r2SCAN run on AuNaRb (Pnma) finished: E_f = -0.2 eV per atom
HSE06 run on TiAgTlTe3 (P2_1/m) finished: calculated energy band gap = 0.6 eV
r2SCAN+rVV10 run on Tl2K2SiTe4 (Cc) finished: crystallographic density Dx = 5.33 g/cm^3, signed distance to the hull of all other phases (positive above) = 22 meV atom⁻¹, cohesive energy of the solid = 3.00 eV per atom
r2SCAN run on Ti3Zn2O8 (R-3m) finished: magnetic moment per atom = 0.0 μ_B/atom
r2SCAN run on SrRa3 (P6_3/mmc) finished: volume = 70 Å³/atom
HSE06 run on pyrite-type ruthenium(IV) sulfide finished: calculated energy band gap = 1.7 eV [measured: band gap 1.4 eV]
r2SCAN run on Ag2BrCl (P4/mmm) finished: volume = 23 Å³/atom
r2SCAN run on V2ScYO8 (I-4m2) finished: volume = 13 Å³/atom
r2SCAN, averaged at 300 K run on LiSi2P3 (Cc) finished: average hole effective mass = 0.72 mₑ
r2SCAN run on BaLiP (P6_3/mmc), temperature: 600, doping: 20 finished: calculated CBM − VBM energy difference with spin-orbit interaction (negative for overlap) = 1.32 eV
r2SCAN run on Ba4LiB3N6 (R3m) finished: crystallographic density Dx = 4.54 g/cm^3, cohesive energy of the solid = 5.27 eV per atom [measured: Ba4LiB3N6 (cubic, Im-3m): density 4.564 g/cm³ (X-ray density)]
r2SCAN+rVV10 run on Li2SeCl6 (C2) finished: crystallographic density Dx = 2.53 g/cm^3, cohesive energy of the solid = 2.73 eV per atom
PBEsol run on AlLa2SiH3 (Pm) finished: electrical resistivity of a square nanowire 8 nm wide at room temperature = 61.8 micro-ohm cm
HSE06 run on PtKRb (F-43m) finished: calculated energy band gap = 2.3 eV
a calculation of effective masses (r2SCAN on HSE06's structure, without spin-orbit coupling) run on AlBiBa2O6 (Fm-3m) finished: mh* along the lightest direction = 1.85 mₑ, maximum eigenvalue of the hole effective-mass tensor = 1.85 mₑ, energy separation to the next band at the valence band maximum = 0.00 eV, minimum energy separation to the next conduction band for states near the CBM = 5.00 eV, smallest separation ΔE_min to the next band for near-edge hole states = 0.00 eV
r2SCAN+rVV10 run on cubic scandium(III) oxide, gap: HSE06, wavelength: 589, thickness: 500 finished: calculated Kane energy at the minimum direct band gap = 0.00 eV
PBEsol run on Al2Li3 (R-3m) finished: electrical resistivity anisotropy ratio (max/min) = 1.29, electrical resistivity due to phonon scattering at room temperature along the least resistive direction = 9.09 micro-ohm cm, electrical resistivity of a square nanowire 8 nm wide at room temperature = 26.4 micro-ohm cm, τ_Drude(300 K) = 17.6 fs, plasma frequency (PBEsol) = 5.33 eV, ρph(77 K) from Ziman's resistivity formula = 0.96 micro-ohm cm
r2SCAN run on CsZnSb(SO4)3 (P63) finished: high-frequency dielectric constant ε∞ = 2.73, wavenumber of the lowest optical phonon at the Γ point = 28 cm-1, maximum phonon frequency ω_max at Γ (with NAC) = 1266 cm-1, average polar-mode frequency ⟨ω⟩ = 68 cm-1
r2SCAN+rVV10 run on ThAsTe2 (Cmcm) finished: crystallographic density Dx = 8.13 g/cm^3, signed distance to the hull of all other phases (positive above) = 116 meV atom⁻¹, cohesive energy of the solid = 4.58 eV per atom, electronic density of states at the Fermi level N(EF) = 0.29 per eV per atom
r2SCAN run on Fe3Sn2Sb (P6/mmm) (remark: the magnetic order is undecided) finished: maximum magnetic moment on an individual atom = 2.72 μ_B, saturation magnetization = 0.83 T, absolute value of the spin polarization at EF = 8 %, min(E_non-FM) − EFM = 1 meV per magnetic atom
r2SCAN+rVV10 run on tetragonal SnTiO3 finished: volume = 13 Å³/atom
r2SCAN+rVV10 run on PtNa2As2 (Cmcm) finished: magnetic moment per atom = 0.0 μ_B/atom
HSE06 run on Ta2ZnMg3O9 (P3c1) finished: calculated energy band gap = 5.5 eV
r2SCAN+rVV10 run on Ba3PI3 (Pm-3m) finished: calculated direct gap Eg^dir = 0.98 eV
r2SCAN run on CoMgGe2 (Pbam), nonmagnetic calculation finished: volume = 15 Å³/atom
r2SCAN+rVV10 run on tetragonal palladium monosulfide finished: magnetic moment per atom = 0.0 μ_B/atom
r2SCAN run on MoZrSi (P-62m) finished: maximum magnetic moment on an individual atom = 0.44 μ_B, saturation magnetization = 0.15 T, absolute value of the spin polarization at EF = 37 %, min(E_non-FM) − EFM = 9 meV per magnetic atom
r2SCAN+rVV10 run on dilithium tetrafluoroberyllate (Li2BeF4) (Cmcm) finished: volume = 9 Å³/atom [measured: Li2BeF4 (R-3): volume 10.82 Å³/atom (diffraction)]
r2SCAN run on uranium dinitride (UN2) (Fm-3m) finished: volume = 12 Å³/atom [measured: volume 12.40 Å³/atom (diffraction)]
vdW-DF3-opt2 run on Nb2NaTe4 (P3m1) finished: volume = 27 Å³/atom
r2SCAN+rVV10 run on Ta2SiCS4 (P-3m1) finished: spectral width of the transparent region above the lowest plasmon frequency = 0.00 eV, hyperbolic window width ΔE = 0.92 eV, chroma = 9, L* = 58, redness (a*) = -5, color coordinate b* = -8
r2SCAN run on MgPbAgF5 (Pbcn) finished: high-frequency dielectric constant ε∞ = 3.09, wavenumber of the lowest optical phonon at the Γ point = 19 cm-1, maximum phonon frequency ω_max at Γ (with NAC) = 545 cm-1, inverse effective dielectric constant (1/ε∞ − 1/ε_0) = 0.282